Benchmark for Ho6Mn23 (Fm-3m)

Volume: calculated: r2SCAN 17.56 Å³/atom | measured: 16.20 Å³/atom (diffraction)